Calculated properties

compound  space group  system  experimental value  functional  result
ordered Rb<sub>0.5</sub>K<sub>0.5</sub>H  P4/mmm  -  -  PBE  lowest optical phonon at the zone centre (negative if imaginary) 69.90 cm⁻¹; mean electronic relative permittivity 2.769; long-wavelength refractive index (mean over directions) 1.664; birefringence (extraordinary less ordinary index) -0.002
HfWSi4  F222  -  -  MACE-MPA-0 (machine-learned potential)  lowest optical phonon at the zone centre (negative if imaginary) 101.0 cm⁻¹
GaScAl<sub>2</sub>O<sub>6</sub>  I-42m  -  -  PBEsol  lowest optical phonon at the zone centre (negative if imaginary) -316.3 cm⁻¹
LuGaAl2O6  C2/m  -  -  SevenNet-0+D3(BJ) (machine-learned potential)  lowest optical phonon at the zone centre (negative if imaginary) 97.21 cm⁻¹
AuCu<sub>2</sub>  P-3m1  -1% uniaxial strain along [0001]  -  PET-OMAD-S (machine-learned potential)  lowest optical phonon at the zone centre (negative if imaginary) 78.15 cm⁻¹
ordered Sn<sub>0.25</sub>Ge<sub>0.375</sub>Si<sub>0.375</sub>  P3m1  -  -  PBEsol  lowest optical phonon at the zone centre (negative if imaginary) 37.26 cm⁻¹
Sc<sub>2</sub>Se<sub>2</sub>Te  -  two-dimensional crystal  -  MACE-MPA-0+D3(BJ) (machine-learned potential)  lowest optical phonon at the zone centre (negative if imaginary) 59.75 cm⁻¹
V<sub>6</sub>NiSi  Pm-3  -  -  MACE-MPA-0 (machine-learned potential)  lowest optical phonon at the zone centre (negative if imaginary) 105.7 cm⁻¹
ordered Hg<sub>0.5</sub>Zn<sub>0.5</sub>S<sub>0.75</sub>Se<sub>0.25</sub>  P3m1  -  -  PBEsol  lowest optical phonon at the zone centre (negative if imaginary) 15.69 cm⁻¹
Li2TaAsO6  R-3  -  -  PET-OMat-S (machine-learned potential)  lowest optical phonon at the zone centre (negative if imaginary) 109.0 cm⁻¹
ThHg2  P63/mmc  -3.6% biaxial strain in the (10-10) plane  -  r2SCAN  lowest optical phonon at the zone centre (negative if imaginary) 58.87 cm⁻¹
CaF<sub>2</sub>  Pmc2<sub>1</sub>  +1.12% shear strain between [100] and [010]  unstrained CaF2 (Fm-3m): electronic permittivity 2.036 (extrapolated from visible refractive index, refractive index dispersion)  PBE  lowest optical phonon at the zone centre (negative if imaginary) 92.54 cm⁻¹; mean electronic relative permittivity 2.240
B4 MgO  -  +3.38% shear strain between [1-100] and [11-20]  -  rigid-ion Morse (force field)  lowest optical phonon at the zone centre (negative if imaginary) 154.6 cm⁻¹
MgLi<sub>2</sub>  Fd-3m  +2% biaxial strain in the (001) plane, other dimensions held  -  MEAM (force field)  lowest optical phonon at the zone centre (negative if imaginary) -112.5 cm⁻¹
HfSnTe4  -  two-dimensional crystal  -  PET-MAD-S 1.6 (machine-learned potential)  lowest optical phonon at the zone centre (negative if imaginary) 39.71 cm⁻¹
MgCu2S2Se  P3m1  -  -  SevenNet-0 (machine-learned potential)  lowest optical phonon at the zone centre (negative if imaginary) 41.28 cm⁻¹
CuAu-I Al<sub>0.5</sub>In<sub>0.5</sub>As  -  +0.8% uniaxial strain along [110]  -  PET-OMAD-S (machine-learned potential)  lowest optical phonon at the zone centre (negative if imaginary) 61.55 cm⁻¹
Li<sub>6</sub>MnCl<sub>8</sub>  Fm-3m  -  -  PET-OMat-S (machine-learned potential)  lowest optical phonon at the zone centre (negative if imaginary) 97.00 cm⁻¹
TlGaPAs  R3m  -  -  PBEsol  lowest optical phonon at the zone centre (negative if imaginary) 43.60 cm⁻¹
ordered Sn<sub>0.125</sub>Si<sub>0.875</sub>  P-43m  -  -  PBE  lowest optical phonon at the zone centre (negative if imaginary) 96.89 cm⁻¹
TiWRu2  P4/mmm  -  -  MACE-MPA-0 (machine-learned potential)  lowest optical phonon at the zone centre (negative if imaginary) 98.87 cm⁻¹
scheelite ThGeO<sub>4</sub>  -  -  ThGeO4 (I41/amd): refractive index 1.954 (at 589 nm, along c, polarizing microscope)  r2SCAN+D3(BJ)  lowest optical phonon at the zone centre (negative if imaginary) 112.7 cm⁻¹; mean electronic relative permittivity 4.111; long-wavelength refractive index (mean over directions) 2.027; birefringence (extraordinary less ordinary index) 0.002
zinc-blende AlAs  F-43m  -3% biaxial strain in the (001) plane  -  r2SCAN  lowest optical phonon at the zone centre (negative if imaginary) 368.4 cm⁻¹
ordered Hg<sub>0.25</sub>Zn<sub>0.75</sub>S  Pm  at 4.5 GPa  -  PBEsol  lowest optical phonon at the zone centre (negative if imaginary) 20.60 cm⁻¹
PTaO4  Cmmm  -  -  MACE-MPA-0 (machine-learned potential)  lowest optical phonon at the zone centre (negative if imaginary) -287.0 cm⁻¹
Ca<sub>3</sub>SnSe<sub>4</sub>  Pmmm  -  -  MACE-MPA-0 (machine-learned potential)  lowest optical phonon at the zone centre (negative if imaginary) 44.47 cm⁻¹
NbMoCo<sub>10</sub>  R-3  -  -  SevenNet-0 (machine-learned potential)  lowest optical phonon at the zone centre (negative if imaginary) 77.85 cm⁻¹
HfSnO<sub>4</sub>  Cmmm  +1% uniaxial strain along [001]  -  PET-OMat-S (machine-learned potential)  lowest optical phonon at the zone centre (negative if imaginary) 89.15 cm⁻¹
Ba2TiPbO6  Fm-3m  -  -  WC  lowest optical phonon at the zone centre (negative if imaginary) -55.80 cm⁻¹
AgCrSe<sub>2</sub>  R3m  -0.5% biaxial strain in the (0001) plane  -  CHGNet 0.3.0 (machine-learned potential)  lowest optical phonon at the zone centre (negative if imaginary) -27.44 cm⁻¹
VPtSi  F-43m  -  -  PBEsol  lowest optical phonon at the zone centre (negative if imaginary) 252.3 cm⁻¹
ordered Sb<sub>2</sub>S<sub>1.5</sub>Te<sub>1.5</sub>  Immm  -  -  PET-OMat-S (machine-learned potential)  lowest optical phonon at the zone centre (negative if imaginary) -100.9 cm⁻¹